Ba7SrZn4S12 [Pm] was studied in DFT (PBE), where its V/N equals 27.0 Å³/atom. cubic Ba₂ZrSnO₆ [No. 225] was studied in rigid-ion Morse (force field), where its V/N equals 14.4 Å³/atom. tetragonal Na₄Zn₃HgAs₄ [No. 121] was studied in r2SCAN meta-GGA, where its V/N equals 21.1 Å³/atom. LuCuAuIn [F-43m] was studied in DFT (PBEsol), where its V/N equals 18.4 Å³/atom. trigonal Zn₂PI [No. 156] was studied in DFT (PBEsol), where its V/N equals 25.1 Å³/atom. trigonal Sr₃Zn₆As₂PSb₃ [No. 157] was studied in revPBE, where its V/N equals 26.1 Å³/atom. Within rev-vdW-DF2, WMoS2Te2 [Cm] is found to have a V/N of 22.2 Å³/atom. When MgCl2 (P-3m1) is measured, the volume is 22.68 Å³/atom (diffraction). Within vdW-DF-C09, β-MgCl₂ is found to have a V/N of 21.9 Å³/atom. Within SevenNet-0 (machine-learned potential), triclinic Cs₄H₄Se₃SO₁₆ [No. 1] is found to have a V/N of 18.9 Å³/atom. Within DFT-LDA, luzonite-type In₀.₇₅Ga₀.₂₅As [No. 215] is found to have a V/N of 25.9 Å³/atom. As measured, NiB (Cmcm) has a volume of 8.02 Å³/atom (diffraction). orthorhombic NiB [No. 63] was studied in MACE-MPA-0 (machine-learned potential), where its V/N equals 7.9 Å³/atom. Within DFT (PBEsol), cubic ordered CdSe₀.₇₅S₀.₂₅ [No. 215] is found to have a V/N of 27.3 Å³/atom. In experiments on BP (F-43m), the volume is 11.68 Å³/atom (diffraction). BP [P-6m2] was studied in DFT-LDA, where its V/N equals 15.5 Å³/atom. orthorhombic MnFe₂Ni₃ [No. 47] was studied in DFT (PBEsol), where its V/N equals 10.7 Å³/atom. Within PET-OMat-S (machine-learned potential), monoclinic ordered In₀.₅Al₀.₅P [No. 8] is found to have a V/N of 23.5 Å³/atom. monoclinic ZrSnGe₄Si₂O₁₆ [No. 8] was studied in r2SCAN meta-GGA, where its V/N equals 9.7 Å³/atom. As measured, LuRu2Si2 (I4/mmm) has a volume of 16.11 Å³/atom (diffraction). Within PET-OMAD-S (machine-learned potential), LuRu2Si2 [I4/mmm] is found to have a V/N of 15.9 Å³/atom. Within DFT (PBEsol), monoclinic PtPdNi₂Si₃Ge [No. 6] is found to have a V/N of 13.6 Å³/atom. Experimentally, RuTe2 (Pnnm) has a volume of 22.66 Å³/atom (diffraction). Within DFT (PBEsol), marcasite-type RuTe₂ is found to have a V/N of 22.5 Å³/atom. Within MACE-MPA-0 (machine-learned potential), monoclinic In₂Ga₂MgCdO₈ [No. 8] is found to have a V/N of 12.7 Å³/atom. monoclinic NbVO₅ [No. 8] was studied in MACE-MPA-0+D3(BJ) (machine-learned potential), where its V/N equals 13.5 Å³/atom. Within DFT (PBEsol), monoclinic In₂Ga₂AlP₅ [No. 8] is found to have a V/N of 22.1 Å³/atom. orthorhombic TiTaSi₄ [No. 22] was studied in PET-OMat-S (machine-learned potential), where its V/N equals 14.4 Å³/atom. Ir4Al3Ga [Im-3m] was studied in DFT (PBEsol), where its V/N equals 13.5 Å³/atom. tetragonal CoPt₃Ni₂ [No. 123] was studied in EAM (force field), where its V/N equals 12.7 Å³/atom. When Y2Si2O7 (C2/m) is measured, the volume is 12.92 Å³/atom (280 K, diffraction). β-Y₂Si₂O₇ was studied in DFT (PBEsol), where its V/N equals 12.9 Å³/atom. rhombohedral NaYF₄ [No. 166] was studied in DFT (PBE), where its V/N equals 14.4 Å³/atom. orthorhombic CoPd [No. 59] was studied in DFT (PBEsol), where its V/N equals 12.7 Å³/atom. Experimentally, TiNiSn (F-43m) has a volume of 17.44 Å³/atom (diffraction). half-Heusler TiNiSn was studied in DFT (PBEsol), where its V/N equals 16.8 Å³/atom. When CrP (Pnma) is measured, the volume is 12.47 Å³/atom (diffraction). Within DFT (PBEsol), MnP-type CrP [Pnma] is found to have a V/N of 11.8 Å³/atom. In the lab, CaTiO3 (Pnma) shows a volume of 11.17 Å³/atom (298 K, diffraction). rhombohedral CaTiO₃ [No. 148] was studied in r2SCAN+rVV10, where its V/N equals 12.1 Å³/atom. LuSi2TaO8 [I-4m2] was studied in DFT (PBEsol), where its V/N equals 10.7 Å³/atom.